Computed values

## MgH4ZnO4 (P2/m), -1.2% isotropic strain within the (100) plane
PBE+D3(BJ) results
elastic strain energy: 1.775 meV per atom
mean in-plane stress σ∥ (positive = tensile): -2.564 GPa

## TaSi3C2Ge2 (P3m1)
GFN1-xTB (tight binding) results
DOS within ~0.2 eV of EF: 0.504 states/eV per atom

## α-quartz silica (P3_221)
GGA-PBE results
remark: without LO-TO splitting
maximum zone-center phonon frequency (no LO-TO splitting): 1137 cm^-1
experiment: highest zone-centre phonon 1157 cm⁻¹ (1.5 K, infrared reflectivity fit)

## Cs2CuF6 (Fm-3m), -1% uniaxial strain along [111]
vdW-DF-cx results
net magnetization: 0.00 μB/atom

## YAlN2 (Pm)
GGA-PBEsol results
hole eff. mass (directional harmonic avg.): 0.564 mₑ

## Ru3Ga4 (C2/m)
PET-MAD-S 1.6 (machine-learned potential) results
G_Hill: 34.71 GPa
Hill-averaged Young's modulus: 94.88 GPa

## CuInAl4S8 (R3m), -1.5% biaxial strain in (11-20), no Poisson relaxation
GGA-PBE results
elastic strain energy: 5.688 meV per atom
mean in-plane stress σ∥ (positive = tensile): -3.218 GPa

## SnSiO4 (Cmmm), in the unit cell of SnGeO4
r²SCAN results
calculated lowest direct bandgap: 1.934 eV

## EuCa (P4/mmm)
GGA-PBE results
remark: not the ground state
calculated band gap: 0.00 eV

## iron vanadate (F222)
MACE-MPA-0 (machine-learned potential) results
cell volume per atom: 11.7 Å³/atom
experiment: FeVO4 (Cmcm): volume 11.86 Å³/atom (diffraction)

## MnGa (P4/mmm), on the lattice of TiGa
GGA-PBEsol results
DOS within ~0.2 eV of EF: 0.573 states/eV per atom
average band velocity magnitude at EF: 4.586 10⁵ m/s
spin polarization around the Fermi energy: -33.61 %
largest local spin magnetic moment μ_spin: 2.752 Bohr magnetons

## Ti3CoSi4 (Pmmm), at 16 GPa
r²SCAN results
DOS within ~0.2 eV of EF: 0.595 states/eV per atom
spin polarization around the Fermi energy: -12.64 %
largest local spin magnetic moment μ_spin: 1.245 Bohr magnetons